DFT results

When Co3La2Pt6Rh (space group C2/m, #12) is calculated with hybrid DFT (HSE06) (remark: not the ground state; doubtful: the cell isn't fully relaxed), the density of states within about 0.4 eV of the Fermi level is 0.334 states/eV per atom, the spin polarisation near the Fermi level is -16.56 %, the largest spin moment on one atom is 2.529 μB and the energy of mixing from LaRh2Pt3 and LaCo2Pt3 in the Cmmm structure is -22.33 meV/atom.
We ran rVV10 on chlorine substituting for selenium (Cl_Se) (site 3 of 4) in S6Se4Sn5 (space group Cm, #8) (1 in 8) (remark: doubtful: it relaxed to a cell whose proportions differ from the given one's by over 8%) and found that its substitution energy is -1.10 eV.
When N8Sc5Y3 (space group P2/m, #10) is calculated with mBEEF, the calculated widest gap near the Fermi level is 0.555 eV and the calculated gap between filled and empty levels is 0.555 eV.
We ran hybrid DFT (HSE06) on a neutral cesium vacancy defect (Vac_Cs) in Cs2F6Pb (space group P-3m1, #164) (27-atom cell) and found that its calculated widest gap near the Fermi level is 5.332 eV, its calculated gap between filled and empty levels is 0.000 eV, its net spin moment of the cell is 1 μB and its largest spin moment on one atom is 0.166 μB.
When AsBa4P (101) (space group P4/mmm, #123) (13.2 Å film) is calculated with DFT (PBEsol), the calculated band gap is 0.00 eV.
We ran PET-OMAD-S (machine-learned potential) on AuTa8 (001) (space group I4/mmm, #139) (5.1 Å film) and found that its surface energy is 2.70 J/m².
We ran r²SCAN+D3(BJ) on an atomically thin sheet of S2Sn (space group R-3m, #166) (1 layer) and found that its electron effective mass is 0.37 electron masses.
When an atomically thin sheet of CN2Pb (space group Pnma, #62) (2 layers) is calculated with rev-vdW-DF2, the ionization energy is 4.69 eV.
When a neutral O vacancy (next to 2 Ru) in RuWO5 (space group Pmma) (28-atom cell, from the pure elements) is calculated with MS0 (remark: doubtful: it includes the strain energy of another functional's geometry), the formation energy is 3.75 eV.
When Sn substituting for In (9-fold site) in CoAuIn3 (space group P3m1) (1 in 18) is calculated with hybrid DFT (HSE06), the density of states within about 0.4 eV of the Fermi level is 0.260 states/eV per atom.
As measured, PbPo (Fm-3m) has a volume of 35.77 Å³/atom (diffraction). We ran hybrid DFT (HSE06) on rocksalt PbPo and found that its volume is 36.7 Å³ per atom.
We ran DFT (r2SCAN) on O2Pu (space group Fm-3m, #225) and found that its largest spin moment on one atom is 4.187 μB.